Calculated properties

Q: What does HSE06 give for Cd5Y in F-43m, #216?
A: The DOS near E_F (about ±0.2 eV) is 0.359 states/eV per atom.

Q: What does rVV10 give for GaSb3STe5 in R3m, #160 (under an applied pressure of 4 GPa)?
A: The DOS near E_F (about ±0.2 eV) is 0.162 states/eV per atom.

Task: estimate the vdW-DF-C09 result for NaIH6 in R-3m (remark: without LO-TO splitting).
Answer: ω_max(Γ) 1533 cm^-1

Q: What does PET-OMat-S (machine-learned potential) give for RbAu3Si in R3m (+1.5% biaxial strain in the (11-20) plane)?
A: The strain energy is 2.567 meV atom⁻¹ and the avg. in-plane stress (+ = tension) is 1.117 GPa.

Q: What does PBEsol give for BN in F-43m (-1% uniaxial strain along [001])?
A: The softest optical mode frequency at q = 0 (negative if unstable) is 1053 cm^-1, the mean electronic dielectric constant ε_∞ is 4.627, the long-wavelength index of refraction (isotropic average) is 2.151 and the optical birefringence (extraordinary minus ordinary) is -0.013.
Experimentally, unstrained BN (hexagonal layered (hBN), P63/mmc) has a size of the birefringence of 0.9 (single crystal, at 250 nm, optically negative, imaging spectroscopic ellipsometry). Experimentally, unstrained BN (zincblende, F-43m) has an electronic permittivity of 4.5 and a refractive index of 2.117 (nominally at 540-590 nm).

Task: estimate the r²SCAN+SOC result for In2NP in R3m.
Answer: DOS near E_F (about ±0.2 eV) 0.074 states/eV per atom

Q: What does HSE06 give for Sc6N3S2O in C2/m, #12?
A: The calculated energy gap is 0.00 eV.

Task: estimate the HISS+SOC result for ZnTaMg in P4/nmm, #129.
Answer: mean atomic volume 17.6 Å³/atom

Q: What does r²SCAN+D3(BJ) give for Sb2SnSe5 in P1, #1 (-2.4% (001) biaxial strain)?
A: The mean atomic volume is 32.4 Å³/atom.

Task: estimate the HSE06 result for Zn4BeTe5 in I-4m2, #119.
Answer: calculated E_g^dir 2.578 eV

Task: estimate the PBEsol result for PtRhMnSc in F-43m, #216.
Answer: formation energy from the elements -0.65 eV atom⁻¹

Task: estimate the HSE06 result for GaInB2N4 in I-42m, #121 (-0.8% (110) biaxial strain).
Answer: calculated energy gap 3.34 eV